Simulation summary

compound & space group & system & observed & functional & remark & result \\
\hline
rutile GeO$_2$ & - & under 4 GPa & GeO2 (rutile, P42/mnm) at ambient pressure: band gap = 4.68 eV (10 K, optical absorption) & HSE06@PBE & - & theoretical minimum direct energy gap 3.981 eV \\
GeSb$_2$Te$_4$ & R$\bar{3}$m & +0.5% equibiaxial strain in (0001) & - & WC & - & energy relative to the unstrained structure 0.328 meV atom⁻¹; mean biaxial stress (tension positive) 0.265 GPa \\
NiSe & - & 2D sheet, under an in-plane biaxial strain of +4% & - & DFT-PBE & - & average nearest-neighbor distance 2.352 Å; out-of-plane distance between the outermost atoms 2.392 Å; distance from nickel to the closest atom in its first coordination shell 2.352 Å; longest Ni bond length in the first coordination shell 2.352 Å \\
SnCuO$_2$ & P4mm & - & - & r2SCAN+rVV10 & - & V/N 15.8 Å^3/atom \\
zinc-blende SnC & F$\bar{4}$3m & - & - & PET-MAD-S 1.6 (machine-learned potential) & - & shear modulus (VRH average) 85.02 GPa; Young's modulus E in the Hill approximation 210.5 GPa; elastic stiffness constant C$_{11}$ 202.8 GPa; elastic stiffness constant C$_{12}$ 99.52 GPa; elastic stiffness constant C$_{44}$ 118.8 GPa \\
AlB$_2$N$_2$Sb & Cm & - & - & r2SCAN+rVV10 & - & directionally averaged hole effective mass (harmonic mean) 0.404 m_0 \\
MoAlN$_2$ & P$\bar{3}$m1 & - & - & PET-OMat-S (machine-learned potential) & - & shear modulus (VRH average) 199.3 GPa; Young's modulus E in the Hill approximation 486.3 GPa; elastic stiffness constant C$_{11}$ 529.1 GPa; elastic stiffness constant C$_{12}$ 143.2 GPa; elastic stiffness constant C$_{13}$ 140.7 GPa; elastic stiffness constant C$_{33}$ 720.7 GPa \\
TaNb3P4 & Pmmm & - & - & WC & - & theoretical band gap 0.00 eV \\
In$_2$PSb & P3m1 & - & - & r2SCAN+D3(BJ) & doubtful & density of states within about 0.2 eV of the Fermi energy 0.026 states/eV per atom \\
olivine CdLiPO$_4$ & - & - & - & DFT-PBEsol & - & longest O bond length in the first coordination shell 1.570 Å \\
NbTiZrN$_3$ & Imm2 & -0.8% equibiaxial strain in (001) & - & DFT-PBEsol & - & density of states within about 0.2 eV of the Fermi energy 0.394 states/eV per atom \\
In4NSb3 & Cm & - & - & PET-MAD-S 1.6 (machine-learned potential) & - & V/N 29.0 Å^3/atom \\
SnHfS$_4$ & P$\bar{3}$m1 & +2.4% equibiaxial strain in (0001) & - & PBE+D3(BJ) & - & ε$_⊥$ (normal to the (0001) plane) -1.405 % \\
CuNi & Pmmn & - & - & DFT-PBEsol & - & magnetic moment 0.14 Bohr magnetons per atom \\
Si$_2$CGe & Cm & - & - & DFT-PBE & - & V/N 15.3 Å^3/atom \\
ZrHfGe$_2$O$_8$ & I$\bar{4}$m2 & - & - & DFT (LDA) & - & average electron effective mass 0.49 m_0 \\
SnGe$_2$Se$_3$ & P$\bar{3}$m1 & +1% biaxial (0001) strain at constant perpendicular cell length & - & DFT-PBE & - & average nearest-neighbor distance 2.896 Å; distance from tin to the closest atom in its first coordination shell 3.013 Å; longest Sn bond length in the first coordination shell 3.013 Å \\
monoclinic LaLuTa₂S₈ & Cm, monoclinic & in the unit cell of LaScTa₂S₈ & - & HSE06+D3(BJ) & - & theoretical minimum direct energy gap 1.707 eV \\
CsRb$_3$Cl$_3$I & Pm$\bar{3}$m & - & - & DFT-PBE & - & average electron effective mass 0.41 m_0 \\
Zn$_3$Hg$_3$STe$_5$ & P3m1 & - & - & DFT-r2SCAN & - & V/N 30.4 Å^3/atom \\
Cr$_7$Mo$_6$ & R$\bar{3}$m & - & - & MACE-MPA-0 (machine-learned potential) & - & incompressibility 193 GPa \\
Ga$_3$InSe$_4$ & P3m1 & +0.75% strain applied along the [11$\bar{2}$0] axis & - & PET-OMat-S+D3(BJ) (machine-learned potential) & - & energy relative to the unstrained structure 0.282 meV atom⁻¹; longitudinal stress in uniaxial tension (+) or compression (−) 0.509 GPa \\
BiPbAg$_2$I & P3m1 & - & - & r2SCAN+rVV10 & - & E$_f$ -0.07 eV per atom \\
ZrSrO$_3$ & Pnma & -0.75% strain applied along the [010] axis & - & HSEsol & - & theoretical minimum direct energy gap 5.365 eV \\